DFT results

NbP (I4_1md, no. 109) was studied in PET-OMAD-S (machine-learned potential), where its bulk modulus K equals 176 GPa. In the lab, NbP (I41md) shows a bulk modulus of 207 GPa (synchrotron XRD in a diamond anvil cell).
L10 PtZn was studied in r²SCAN, where its bulk modulus K equals 198 GPa.
Within r²SCAN, Ta2VNbC2 (P3m1, no. 156) is found to have a bulk modulus K of 249 GPa.
Within GGA-PBEsol, hexagonal diamond Sn (P63/mmc) is found to have a bulk modulus K of 42 GPa. Experiment gives Sn (β, I41/amd) a bulk modulus of 58.2 GPa (293 K).
PtCuAl3 (P3m1, no. 156) was studied in EAM (force field) (remark: doubtful: it relaxed to a cell whose proportions differ from the given one's by over 8%), where its bulk modulus K equals 87 GPa.
Within PET-OMAD-S (machine-learned potential), LiGaGe (F-43m, no. 216) is found to have a bulk modulus K of 53 GPa.
Within GGA-PBEsol, InSb is found to have a bulk modulus K of 43 GPa. Experiment gives it a bulk modulus of 47.4 GPa (zincblende).
Within GGA-PBEsol, β-cristobalite SiO2 (I-42d, no. 122) is found to have a bulk modulus K of 22 GPa. As measured, SiO2 (amorphous, fused silica) has a bulk modulus of 36.6 GPa.
Within PET-OMAD-S (machine-learned potential), CdZn2SSe2 (I-4m2, no. 119) is found to have a bulk modulus K of 62 GPa.
PdRh (P4/mmm) was studied in GGA-PBEsol, where its bulk modulus K equals 248 GPa. Experimentally, Rh0.5Pd0.5 (fcc solid solution, Fm-3m) has a bulk modulus of 223 GPa (300 K, synchrotron XRD in diamond anvil cell).
MoTaW2 (P4mm) was studied in GGA-PBEsol, where its bulk modulus K equals 284 GPa.
TiVC2 (P-4m2, no. 115) was studied in GGA-PBEsol, where its bulk modulus K equals 198 GPa.
Within GGA-PBEsol, LiAu2Al (Fm-3m, no. 225) is found to have a bulk modulus K of 115 GPa.
K2PtC2 (P-3m1) was studied in GGA-PBEsol, where its bulk modulus K equals 43 GPa.
Within AM05, ScRu (Pm-3m, no. 221) (lattice parameters set to TiRu values) is found to have a bulk modulus K of 251 GPa.
LaGa2 (P6/mmm) was studied in GGA-PBEsol, where its bulk modulus K equals 74 GPa.
Within GGA-PBEsol, HfScB4 (Pmmm, no. 47) is found to have a bulk modulus K of 233 GPa.
TiTaMoAl (P4mm, no. 99) was studied in GGA-PBEsol, where its bulk modulus K equals 169 GPa.
ordered Rb0.75Li0.25I (Pm-3m, no. 221) was studied in GGA-PBEsol, where its bulk modulus K equals 12 GPa.
Within GGA-PBEsol, ordered Ga0.5Al0.5P (P3m1, no. 156) is found to have a bulk modulus K of 86 GPa.
Within GGA-PBEsol, Ta2VN3 (P-6m2, no. 187) is found to have a bulk modulus K of 353 GPa.
Within PET-OMAD-S (machine-learned potential), rock-salt MgS (Fm-3m) (at 10 GPa) is found to have a bulk modulus K of 101 GPa. Measurements on MgS (Fm-3m) at ambient pressure find a bulk modulus of 78.9 GPa.
Within PET-OMAD-S (machine-learned potential), InGa2As3 (I-4m2) is found to have a bulk modulus K of 60 GPa.
rock salt BaS (6 GPa) was studied in GGA-PBEsol, where its bulk modulus K equals 72 GPa. In experiments on BaS (Fm-3m) at ambient pressure, the bulk modulus is 39.42 GPa (powder).